DFT results

Formula	Space group	System	Theory	Calculated band gap [eV]	experimental value
Sc2S2Te	Immm	-	TM	0.72	-
Cd2LuPt	Cmcm	-	r2SCAN meta-GGA	0.00	-
Ta5Cr3	P4/mmm	-	HISS	0.00	-
Ir4HgIn3	P4/mmm	-	SCAN+rVV10	0.00	-
MnIr4Ge6	I-42m	on the lattice of MnCo4Ge6	PBEsol+DMFT	0.00	-
Rb5CuBiSb	R3m	-	r2SCAN meta-GGA	0.85	-
HgMg5Se4Te2	P3m1	-	PBEsol+D3	0.76	-
PtCoO2	R-3m	-1% uniaxial strain along [1-100]	HSE06 hybrid DFT	0.00	unstrained PtCoO2 (delafossite 3R, R-3m): band gap 0 eV (metallic, no gap)